Simulation summary

formula & symmetry & system & measured & theory & remark & theoretical band gap [eV] \\
\hline
beta-acetonitrile (methyl cyanide) & - & at 1 GPa & - & evGW0@r2SCAN & - & 10.87 \\
In$_{4}$Au$_{4}$TeSe$_{7}$ & Pm, No. 6 & - & - & DFT (r2SCAN) & - & 1.69 \\
LaScO3 & R-3c & - & LaScO3 (Pnma): band gap = 6.0 eV (onset of optical conductivity) & hybrid DFT (HSE06) & - & 5.84 \\
In$_{2}$CuAg$_{2}$Ni & P3m1, No. 156 & - & - & HSE12s & - & 0.00 \\
WTaO$_{5}$ & C2/c, No. 15 & cell parameters taken from VWO$_{5}$ & - & HISS & - & 0.00 \\
BiTh & R$\bar{3}$m, No. 166 & -2% strain applied along the [0001] axis & - & OFR2 & - & 0.00 \\
α-AuTi$_{3}$ & Pm$\bar{3}$m, No. 221 & - & AuTi3 (A15, Pm-3n): band gap = 0 eV (a metal, no gap) & r2SCAN+rVV10 & - & 0.00 \\
potassium manganese trifluoride & I4/mcm, No. 140 & - & - & DFT (LDA) & not the ground state & 0.85 \\
InCd$_{2}$LiSe$_{4}$ & I$\bar{4}$2m, No. 121 & -1.5% (001) biaxial strain & - & hybrid DFT (HSE06) & - & 2.07 \\
Ti2CoPd2Si4 & P-3m1 & +1.6% uniaxial strain along [11-20], other dimensions held & - & HISS & - & 0.00 \\
In$_{2}$BaO$_{4}$ & P2$_{1}$/m, No. 11 & - & In2BaO4 (monoclinic, P21/c): band gap = 2.8 eV (powder, diffuse reflectance) & TPSSh & - & 3.24 \\
Sr$_{3}$Sb$_{2}$P & P$\bar{6}$2m, No. 189 & cell parameters taken from Ba$_{3}$Sb$_{2}$P & - & hybrid DFT (HSE06) & - & 0.47 \\